LDA run on monoclinic B2 Li4 O5 (C2/c) (remark: doubtful) finished: hole effective mass (harmonic mean over directions) = 3.123 m_0
AM05 run on B2 LuAu (Pm-3m), (110) surface, 10.0 Å film finished: near-Fermi-level density of states (DOS, window half-width ≈ 0.2 eV) = 0.657 states/eV per atom
WC run on δ′-dititanium nitride finished: near-Fermi-level density of states (DOS, window half-width ≈ 0.4 eV) = 0.461 states/eV per atom
SevenNet-l3i5 (machine-learned potential) run on Na3SbS4 (I-43m) finished: cell volume per atom = 23.6 Å³/atom; vs experimental value: Na3SbS4 (P-421c): volume = 23.39 Å³/atom (diffraction)
PBEsol run on tetragonal Al6 Co5 Ru1 (P4/mmm), neutral Al-on-Co antisite defect (site 2 of 3), 24-atom cell finished: near-Fermi-level density of states (DOS, window half-width ≈ 0.4 eV) = 0.476 states/eV per atom, spin polarization ratio near the Fermi energy = 2.98 %, net spin magnetisation per cell = 0.462 Bohr magnetons, maximum site-projected spin moment = 0.093 Bohr magnetons
r2SCAN run on AuInSn2, (110) film, about 7 Å thick (on the ordered crystal's own axes), with Ag for the outermost In (remark: doubtful) finished: near-Fermi-level density of states (DOS, window half-width ≈ 0.2 eV) = 0.454 states/eV per atom
PBE run on monoclinic Mo2 Nb1 Ti1 (C2/m), neutral vacant Mo site, 32-atom cell finished: near-Fermi-level density of states (DOS, window half-width ≈ 0.4 eV) = 1.098 states/eV per atom
r2SCAN run on orthorhombic ordered ZrTa0.5Nb0.5N2 (Pmm2), Sc replacing Zr (site 1 of 2), 25% Sc finished: unit-cell edge length a = 3.057 Å, unit-cell parameter b = 5.491 Å, lattice constant c = 5.343 Å, mean distance between the dopant and its 6 nearest neighbours = 2.272 Å, per-atom volume change ΔV/V_0 = -0.775 %
SCAN run on rock-salt tin monotelluride, (001) facet, 15.7 Å film finished: ionization energy = 4.04 eV
r2SCAN run on tetragonal CdO (cadmium(II) oxide) (P4_2/mnm), (001) facet, 3.6 Å film finished: ionization energy = 6.14 eV
PET-OMAD-S (machine-learned potential) run on orthorhombic Ga1 Hf1 Zr1 (Ima2) finished: arithmetic mean of the Voigt and Reuss shear moduli = 53.37 GPa, Hill-averaged Young's modulus = 137.2 GPa, highest Γ-point phonon frequency of the simulation cell = 233.7 cm^-1, mixing energy relative to Zr2Ga and Hf2Ga in the I4/mcm structure = 0.908 meV atom⁻¹, VRH Poisson's ratio = 0.285, speed of sound (longitudinal, polycrystalline) = 4.282 km/s
PBEsol run on monoclinic ordered Ga0.4Al0.6P0.4As0.6 (Cm), (010) facet, 4.0 Å film finished: γ_surf = 0.67 J/m²